First-principles data

tetragonal AgHg2GaO4 (space group #121) by DFT (PBEsol) (remark: without LO-TO splitting) => highest-frequency Γ mode without LO–TO splitting 602 cm^-1
cubic ScCdNi4 (space group #216), -1% [001] uniaxial strain by DFT (PBEsol) (remark: without LO-TO splitting) => highest-frequency Γ mode without LO–TO splitting 357 cm^-1
triclinic Au2P2Se3S (space group #1) by HSE06+D3(BJ) (remark: without LO-TO splitting) => highest-frequency Γ mode without LO–TO splitting 532 cm^-1
ZrO2 (space group Pbca), on the lattice of SnO2 by DFT (r2SCAN) (remark: without LO-TO splitting) => highest-frequency Γ mode without LO–TO splitting 849 cm^-1 [expt.: unstrained ZrO2 (monoclinic, P21/c): highest zone-centre phonon 753 cm⁻¹ (powder, Raman spectroscopy)]
Zn3Al5 (space group Cmmm) by PET-OMAD-S (machine-learned potential) (remark: without LO-TO splitting) => highest-frequency Γ mode without LO–TO splitting 298 cm^-1
Li2O (space group Fm-3m), +4.5% uniaxial strain along [001] by hybrid DFT (HSE06) (remark: without LO-TO splitting) => highest-frequency Γ mode without LO–TO splitting 543 cm^-1 [expt.: unstrained Li2O (antifluorite, Fm-3m): highest zone-centre phonon 520 cm⁻¹ (powder, Raman spectroscopy)]
orthorhombic Rb2SICl3Br2 (space group #42), same cell size and shape as Cs2SICl3Br2 by DFT (r2SCAN) (remark: without LO-TO splitting) => highest-frequency Γ mode without LO–TO splitting 312 cm^-1
rhombohedral In3Ga2As4Sb (space group #160), at p = 3 GPa by DFT (r2SCAN) (remark: without LO-TO splitting) => highest-frequency Γ mode without LO–TO splitting 263 cm^-1